Task: estimate the GGA-PBEsol result for NaAgS (space group Cmme).
Answer: harmonic mean of the directional hole effective masses 0.811 m_e

Q: What does r²SCAN give for tetragonal yttrium scandium gallium nitride Y₂Sc₃Ga₂N₇ (space group I4mm)?
A: The a is 3.253 Å, the cell parameter along the c axis is 31.97 Å, the density ρ is 5.400 g/cm³ and the average distance from each atom to its closest neighbor is 2.158 Å.

Task: estimate the rVV10 result for triclinic C₁₈H₂₂As₂O₄ (space group P-1).
Answer: effective mass of electrons 2.84 m_e

Q: What does BLYP give for LaIrCoO6 (space group P312) (at 2 GPa)?
A: The net magnetic moment μ is 0.3 μB/atom.

Q: What does HSE give for chalcopyrite CuBSe2 (space group I-42d) (+1% biaxial strain in the (100) plane)?
A: The calculated smallest direct gap is 2.487 eV, the median photon energy of the optical transitions is 6.268 eV, the E_strain is 2.012 meV/atom and the average in-plane stress (tensile positive) is 1.479 GPa.

Task: estimate the EAM (force field) result for monoclinic Cu-Au-Pd compound Cu₃AuPd₆ (space group C2).
Answer: lowest zone-centre optic mode frequency (negative when imaginary) 62.55 cm⁻¹

Q: What does rev-vdW-DF2 give for PtV2Se6 (space group C2/m) (spins ferromagnetic)?
A: The electronic DOS in a window of about ±0.4 eV centered on the Fermi energy is 0.574 states/eV per atom, the spin polarisation near the Fermi level is -6.76 % and the maximum atom-resolved spin moment is 0.486 Bohr magnetons.

Q: What does r²SCAN give for tetragonal Y-Ti-Mo-Ir compound YTiMoIr₂ (space group I-4m2)?
A: The density ρ is 10.66 g/cm³, the average distance from each atom to its closest neighbor is 2.673 Å, the a is 4.304 Å, the cell parameter along the c axis is 10.38 Å and the average of the 4 shortest interatomic distances from the Mo site is 2.515 Å.

Q: What does r²SCAN give for Cu2SiSe3 (space group Cc)?
A: The density ρ is 5.248 g/cm³, the average distance from each atom to its closest neighbor is 2.322 Å, the a is 6.677 Å, the b lattice parameter is 11.73 Å, the cell parameter along the c axis is 6.679 Å and the conventional unit cell angle β is 108.5 °.
When Cu2SiSe3 (Cc) is measured, the density is 5.15 g/cm³ (β, monoclinic) and a = 6.669, b = 11.797, c = 6.633 Å (single crystal, single-crystal X-ray diffraction, on the paper's own axes).

Task: estimate the r2SCAN+rVV10 result for monoclinic lithium iron iodide LiFeI₄ (space group P2/m) (FM).
Answer: a 7.081 Å, b lattice parameter 4.037 Å, cell parameter along the c axis 7.096 Å, density ρ 4.919 g/cm³, average distance from each atom to its closest neighbor 2.785 Å and conventional unit cell angle β 108.3 °

Task: estimate the PBEsol+D3(BJ) result for monoclinic ordered Ge₆.₅Si₀.₅C (space group Cm) (ε_[001] = -3%, uniaxial).
Answer: calculated band gap 0.0 eV

Task: estimate the r2SCAN+D3(BJ) result for monoclinic ordered AlSe₀.₅S₀.₅ (space group P2₁/m).
Answer: average of the 4 shortest interatomic distances from the Al site 2.423 Å